[GW (G0W0 from r2SCAN)] In8SeS7 in R3m: computed band gap = 1.83 eV
[hybrid DFT (HSE06)] LaScO3 in R-3c: V/N = 13.3 Å3/atom [measured: LaScO3 (Pnma): volume = 13.31 Å³/atom (diffraction)]
[DFT (r2SCAN)] Sc4SiGeO10 in I-4m2: V/N = 12.9 Å3/atom
[HISS] In5GaAs2Sb4 in C2, (100) surface, 13.4 Å thick film: computed band gap = 0.94 eV
[SevenNet-0 (machine-learned potential)] Ti4CuNiAl6 in P-3m1: bulk elastic modulus = 132 GPa
[hybrid DFT (HSE06)] CaYZn4 in Immm, neutral vacant Y site (VY), 24-atom host supercell: DOS within ~0.4 eV of EF = 0.532 states/eV per atom
[HISS] Sc10Sn3Sb3 in P31m: DOS within ~0.4 eV of EF = 0.510 states/eV per atom
[optPBE-vdW] Cd2Zn4S2Te3Se in C2: DOS within ~0.4 eV of EF = 0.041 states/eV per atom
[SG4] CoPdGe2Si2 in R3m, (11-20) surface, 7.9 Å film: DOS within ~0.2 eV of EF = 0.485 states/eV per atom
[DFT (PBEsol)] Pd5InGe in P4/mmm, neutral Pd antisite on the In site (PdIn), 28-atom host supercell: DOS within ~0.4 eV of EF = 0.503 states/eV per atom
[DFT (r2SCAN)] BaYPt2P2 in P-3m1, neutral vacant Y site (VY), 24-atom host supercell: average outward movement of the atoms coordinating the defect site = -0.010 Å, maximum change in position of a host atom = 0.036 Å
[MEAM (force field)] VNi5 in Cmmm (remark: doubtful: it relaxed to a cell whose proportions differ from the given one's by over 8%): V/N = 11.6 Å3/atom